Formula & Symmetry & System & Functional & Mean atomic volume [A^3/atom] & observed \\
\hline
cubic BaSnO$_3$ & - & +3% (111) biaxial strain & PET-MAD-S 1.6 (machine-learned potential) & 14.7 & unstrained BaSnO3 (Pm-3m): volume = 13.87 Å³/atom (diffraction) \\
Ag1 Ga1 & Pm$\bar{3}$m, no. 221 & - & PET-MAD-S 1.6 (machine-learned potential) & 17.4 & volume = 15.94 Å³/atom (diffraction) \\